HSE06@PBE predicts that the (11-20) hexagonal HSeY surface in P-6m2 (slab thickness = 7.6 Å) has a computed band gap of 2.54 eV.

HSE06@PBE predicts that the (11-20) trigonal AlGa$_3$N$_4$ surface in P3m1 (slab thickness = 4.8 Å) has a computed band gap of 2.52 eV. When AlGa3N4 (alloy, P63mc) is measured, the band gap is 3.95 eV (film, 106 nm, 300 K, spectroscopic ellipsometry).

DFT-PBEsol gives the (11-20) hexagonal Cr$_2$SbTe surface in P-6m2 (slab thickness = 6.0 Å) a computed band gap of 0.00 eV.

PBE+rVV10L gives the (110) surface of TiIn in P4/mmm (10.5 Å film) a computed band gap of 0.00 eV.

DFT-PBEsol gives rhombohedral Co$_6$Ni$_3$TaV$_2$ in R-3m a computed band gap of 0.00 eV.

revPBE predicts that a sheet of In2GaAl3Te6 has a computed band gap of 1.66 eV.

PBE+D3 gives a (100)-oriented film of AlGaN$_2$ (~10 Å thick ({11-20} of the parent hexagonal lattice), outermost Al replaced by Sb) a computed band gap of 2.23 eV.

DFT-PBEsol gives the (100) monoclinic As$_5$Ga$_3$In$_2$ surface in C2 (slab thickness = 9.2 Å) a computed band gap of 0.68 eV. In the lab, Ga0.6In0.4As (alloy, F-43m) shows a band gap of 0.9 eV (polycrystal, direct, n-type, extrapolated to 0 K, optical absorption).